{"formula": "SnTi2Pb3O9", "sg": "P4mm, No. 99", "xc": "HSE06", "calculated Eg (direct) [eV]": 3.392}
{"formula": "PdFe3Li3O8", "sg": "R-3m, No. 166", "case": "-1.6% biaxial strain in the (0001) plane", "xc": "MACE-MPA-0 (machine-learned potential)", "average volume per atom [Å³ per atom]": 10.3}
{"formula": "Sr3ZrHfTiO9", "sg": "Amm2", "xc": "r²SCAN", "calculated electronic band gap [eV]": 3.04}
{"formula": "Bi3N5", "sg": "Imm2", "xc": "PBEsol", "DOS near EF (about ±0.2 eV) [states/eV per atom]": 0.319}
{"formula": "SnTiSe4", "sg": "Imma, No. 74", "xc": "r²SCAN", "average volume per atom [Å³ per atom]": 25.3}
{"formula": "AlGaCu2O4", "sg": "C2/m, No. 12", "xc": "PBEsol", "average Ga-site bond length (6 nearest neighbors) [Å]": 1.981}
{"formula": "WMoO6", "sg": "Pmm2", "xc": "PBEsol", "heat of formation [eV per atom]": -2.08}
{"formula": "CsCl-type TlI", "expt.": "volume 36.99 Å³/atom (diffraction)", "xc": "rSCAN", "average volume per atom [Å³ per atom]": 38.2}
{"formula": "NiCdO2", "sg": "Fd-3m, No. 227", "xc": "PW91", "magnetic moment per atom [μB per atom]": 0.50}
{"formula": "Bi2Hg3", "sg": "P-3m1, No. 164", "case": "on the lattice of Au3Bi2", "xc": "PBEsol", "DOS near EF (about ±0.2 eV) [states/eV per atom]": 0.407}
{"formula": "ZrVCN", "sg": "R3m, No. 160", "xc": "PET-OMAD-S (machine-learned potential)", "B0 [GPa]": 253}
{"formula": "LaSn2Pb", "sg": "P4/mmm", "xc": "PBEsol", "remark": "doubtful", "average Fermi velocity [10⁵ m/s]": 5.448}
{"formula": "RhEu4Mg", "sg": "F-43m, No. 216", "xc": "PBE+U", "average volume per atom [Å³ per atom]": 33.9}
{"formula": "CuPt-ordered InGaSb2", "sg": "R3m", "case": "+1.5% biaxial strain in the (0001) plane, other dimensions held", "xc": "r²SCAN", "lowest ω_opt(Γ) (< 0 if imaginary) [cm⁻¹]": 40.08}
{"formula": "rock salt ScS", "case": "+2% biaxial strain in the (001) plane, other dimensions held", "xc": "MACE-MPA-0 (machine-learned potential)", "remark": "without LO-TO splitting", "highest phonon wavenumber at q = 0 (without LO–TO splitting) [cm⁻¹]": 282}
{"formula": "In2PAs", "sg": "P3m1, No. 156", "case": "+3% biaxial strain in the (0001) plane", "xc": "LDA", "average volume per atom [Å³ per atom]": 27.2}
{"formula": "MoWS3Se", "sg": "P3m1, No. 156", "case": "-4.5% uniaxial strain along [0001], other dimensions held", "xc": "HSE06@PBE", "calculated electronic band gap [eV]": 0.93}
{"formula": "L12 Pt3Mn", "sg": "Pm-3m, No. 221", "expt.": "volume 14.83 Å³/atom (diffraction)", "xc": "r²SCAN", "average volume per atom [Å³ per atom]": 14.9}
{"formula": "BiAsO4", "sg": "I41/a, No. 88", "case": "-1% biaxial strain in the (001) plane", "expt.": "unstrained BiAsO4 (I41/a): volume 12.58 Å³/atom (diffraction)", "xc": "PBE", "average volume per atom [Å³ per atom]": 13.0}
{"formula": "ScTi3N4", "sg": "Pm-3m", "case": "-1% biaxial strain in the (001) plane", "xc": "PBE", "DOS near EF (about ±0.2 eV) [states/eV per atom]": 0.378, "strain energy Es [meV per atom]": 4.086, "average in-plane stress (tensile positive) [GPa]": -6.438}
{"formula": "Ir2YEuAs4", "sg": "Immm, No. 71", "xc": "PBE+U", "magnetic moment per atom [μB per atom]": 0.00}
{"formula": "W2MoS3Se3", "sg": "Cm", "case": "-0.75% biaxial strain in the (001) plane", "xc": "PBE+D3(BJ)", "average volume per atom [Å³ per atom]": 18.4}
{"formula": "NiK2F5", "sg": "C2/m, No. 12", "xc": "PBE+U", "heat of formation [eV per atom]": -2.56}
{"formula": "GaMnGe", "sg": "P4/nmm, No. 129", "case": "+1% biaxial strain in the (100) plane, other dimensions held", "expt.": "unstrained GaMnGe (Cu2Sb type, P4/nmm): ordered moment 1.66 μB (for Mn, M(I) site)", "xc": "PBE", "DOS near EF (about ±0.2 eV) [states/eV per atom]": 0.548, "highest spin moment of any atom [Bohr magnetons]": 2.118, "strain energy Es [meV per atom]": 1.137, "average in-plane stress (tensile positive) [GPa]": 1.827}
{"formula": "FePdCo2", "sg": "I4/mmm", "case": "-1.2% biaxial strain in the (001) plane", "xc": "r²SCAN", "DOS near EF (about ±0.2 eV) [states/eV per atom]": 0.742, "average Fermi velocity [10⁵ m/s]": 3.916, "spin polarization P close to the Fermi level [%]": -65.00, "highest spin moment of any atom [Bohr magnetons]": 3.035, "strain energy Es [meV per atom]": 2.518, "average in-plane stress (tensile positive) [GPa]": -2.666}
{"formula": "ReSSe", "sg": "P-3m1", "case": "+1% biaxial strain in the (0001) plane", "xc": "PBE+D3(BJ)", "DOS near EF (about ±0.2 eV) [states/eV per atom]": 0.601, "strain energy Es [meV per atom]": 0.906, "average in-plane stress (tensile positive) [GPa]": 0.768}
{"formula": "Sn2Cd2Se3S", "sg": "I4/mmm, No. 139", "case": "at 1 GPa", "xc": "PBE", "average volume per atom [Å³ per atom]": 24.9}
{"formula": "h-BN", "case": "+2% uniaxial strain along [1-100]", "xc": "GFN1-xTB (tight binding)", "strain energy Es [meV per atom]": 8.647, "tension-positive uniaxial stress [GPa]": 14.96}
{"formula": "AlInCu2O4", "sg": "P-3m1, No. 164", "xc": "PBE0", "calculated electronic band gap [eV]": 2.91}
{"formula": "ZnPtZr4", "sg": "C2/m, No. 12", "case": "+2% uniaxial strain along [100]", "xc": "WC", "calculated electronic band gap [eV]": 0.00}
{"formula": "spinel Ni2FeS4", "case": "-1.5% biaxial strain in the (110) plane", "xc": "PBE", "DOS near EF (about ±0.4 eV) [states/eV per atom]": 0.531}
{"formula": "MoWSe4", "case": "two-dimensional structure, +0.75% uniaxial strain along a shortest lattice vector", "xc": "PBE", "remark": "doubtful: the k-points may have missed a band edge, or a crossing of bands", "E_vac − E_VBM [eV]": 5.22}